[DFT (PBE)] bcc elemental mercury(001) surface, 7.6 Å thin film: surface energy = 0.08 J/m2
[DFT-LDA] gold, (111) surface slab, thickness ≈ 13 Å: calculated band gap = 0.00 eV
[DFT (PBE)] AlGaP2 in R3m, neutral vacancy on the P sublattice (next to 3 Al and 1 Ga), supercell of 28 atoms: mean outward shift of the defect site's first shell of neighbours = -0.184 Å, largest shift of a host atom = 0.205 Å
[DFT (PBEsol)] vacancy-ordered double perovskite Rb2PdCl6 in Fm-3m, (111) surface, 17.1 Å film: ionization energy = 6.67 eV
[DFT (PBEsol)] Pd2SrAsP in Fmm2: calculated band gap = 0.00 eV
[r2SCAN meta-GGA] TiZr2HfO8 in Pm, Si-for-Ti substitution, substituted fraction x = 1/4 (remark: doubtful: it includes the strain energy of another functional's geometry): substitution energy = 1.89 eV
[GFN1-xTB (tight binding)] PtNiCo2Si8 in P2/m: volume = 14.9 Å³/atom
[DFT (PBE)] GaAl3B2As6 in Cm, neutral As vacancy (site 2 of 6), 36-atom cell: mean outward shift of the defect site's first shell of neighbours = -0.407 Å, largest shift of a host atom = 0.481 Å
[DFT (PBE)] InScNBi(11-20) surface in P3m1, 5.3 Å thin film (remark: doubtful: the cells may differ in a second way, such as a distortion that only some of them made, so their differences needn't come from the stated change): density of states within about 0.2 eV of the Fermi level = 0.287 states/eV per atom
[HSE06@PBE] zinc-blende gallium(III) arsenide(110) surface, 10.0 Å thin film: calculated smallest direct gap = 1.696 eV; vs measured: bulk GaAs (zincblende, F-43m): band gap 1.42 eV (300 K, spectroscopic ellipsometry)
[r2SCAN meta-GGA] CsCl-type LaZn in Pm-3m, (110) surface, 8.0 Å film: density of states within about 0.2 eV of the Fermi level = 0.752 states/eV per atom
[DFT (PBEsol)] w-aluminum nitride(10-10) surface, 10.8 Å thin film: electron affinity = 3.07 eV; vs measured: AlN (P63mc): electron affinity 1.9 eV
[DFT (PBEsol)] GST124 in R-3m: lattice constant a = 4.243 Å, lattice constant c = 38.86 Å; vs measured: a = 4.24, c = 41.125 Å (stable, layered)
[DFT (PBEsol)] AlGaIn2O6 in R3, neutral Al on the In site (site 1 of 2), supercell of 40 atoms: mean outward shift of the defect site's first shell of neighbours = -0.169 Å, largest shift of a host atom = 0.235 Å
[DFT (PBEsol)] Ti4Ga3Al in Pmmm, Sn substituting for Ga (site 1 of 3), 1 in 12: substitution energy = 0.54 eV
[AM05] Zr4CN3 in R-3m, (11-20) surface, 8.2 Å film: density of states within about 0.2 eV of the Fermi level = 0.384 states/eV per atom
[PET-OMat-S (machine-learned potential)] NbAl12 in Im-3, neutral Al interstitial, 26-atom cell, Al-rich: defect formation energy = 1.40 eV
[PBE+D3(BJ)] SiCO4 in C2221: hole mass (harmonic mean over directions) = 1.906 m_e
[DFT (PBEsol)] RuZrSrBaO6 in F-43m: energy of formation = -2.66 eV/atom
[BLYP] AgCo(10-10) surface in R-3m, 3.9 Å thin film (remark: doubtful: it includes the strain energy of another functional's geometry): surface energy = 0.81 J/m2
[DFT-LDA] BaTa2O6 in Pbam, (100) surface, 9.1 Å film: ionization energy = 6.15 eV
[HSE06@PBE] SnBaS2(010) surface in P2_1/c, 6.2 Å thin film: calculated band gap = 2.83 eV; vs measured: bulk SnBaS2 (monoclinic, P21/c): band gap 2.4 eV
[DFT (PBEsol)] Al3B2P2As3(11-20) surface in R3m, 5.6 Å thin film: work function = 4.78 eV
[DFT (PBEsol)] WMoCSi in P3m1, neutral Si vacancy, 36-atom cell, from the pure elements: defect formation energy = 1.70 eV